Simulation summary

orthorhombic AuCa3 (#62)
functional: r2SCAN
magnetization M: 0.0 Bohr magnetons per atom

K3SbO (Cm)
functional: r²SCAN+rVV10
formation energy from the elements: -1.1 eV/atom

BaCd2Te3 (Pmn21)
functional: HSE06
calculated bandgap: 1.8 eV

monoclinic calcium iridate (CaIrO3) (#12)
functional: r2SCAN
volume: 12 Å³/atom
experiment: CaIrO3 (Cmcm): volume 11.34 Å³/atom (diffraction)

monoclinic Ag2BaS3SeSi (#8)
functional: r²SCAN+rVV10
volume: 23 Å³/atom

NaMg2Hf2Ta (P-6m2)
functional: r2SCAN
calculated bandgap: 0.0 eV

monoclinic Cs2GeMgSe2Te2 (#9)
functional: HSE06+D3
magnetization M: 0.0 Bohr magnetons per atom

monoclinic Mg3NiO4 (#8)
functional: r²SCAN+U
maximum local magnetic moment: 1.67 μB
spontaneous magnetization: 0.00 T
energy advantage of parallel spin alignment over the best alternative arrangement: -1 meV per magnetic atom

Mo3NiB3 (Cmcm)
functional: r2SCAN
formation energy from the elements: -0.5 eV/atom

monoclinic As8S32Sc33 (#12)
functional: r²SCAN+rVV10
volume: 20 Å³/atom

rhombohedral IrO6Rb3Y (#167)
functional: r2SCAN
magnetization M: 0.0 Bohr magnetons per atom

triclinic S13Sc2Zr5 (#2)
functional: r²SCAN+rVV10
volume: 23 Å³/atom

NaCuHfSe3 (Pnma)
functional: r2SCAN
modulus of rigidity (G): 19 GPa
modulus of elasticity: 48 GPa

orthorhombic Ca9Cl4Cu8O16Y (#65)
functional: r²SCAN+rVV10
calculated bandgap: 0.0 eV

monoclinic GeMg35Mn4O40 (#8)
functional: r²SCAN+U
formation energy from the elements: -2.9 eV/atom

cubic NaTaO3 (Pm-3m)
functional: r2SCAN
modulus of rigidity (G): 122 GPa
modulus of elasticity: 307 GPa